rock-salt AsY [#225], ISPIN = 1 / r2SCAN+rVV10 / V/N 24.4 Å³ per atom; vs lab value: AsY (Fm-3m): volume 24.21 Å³/atom (diffraction)
Ti2CrPd [P4/mmm] / r2SCAN / V/N 14.7 Å³ per atom
hexagonal CaY₃ [#187] / r2SCAN+rVV10 / V/N 34.9 Å³ per atom
monoclinic O₃SbSm₃ [#12] / r2SCAN+rVV10 / V/N 19.8 Å³ per atom; vs lab value: volume 19.74 Å³/atom (293 K, diffraction)
orthorhombic Br₄InNa [#19] / r2SCAN / V/N 33.3 Å³ per atom; vs lab value: volume 32.80 Å³/atom (diffraction)
tetragonal ordered CuIn₀.₅Al₀.₅Te₂ [#82] / HSEsol / V/N 28.1 Å³ per atom
rhombohedral AuO₂Tl [#166] / r2SCAN+rVV10 / V/N 16.1 Å³ per atom
monoclinic CdCu₂S₂SnTe₂ [#5] / r2SCAN+rVV10 / V/N 25.0 Å³ per atom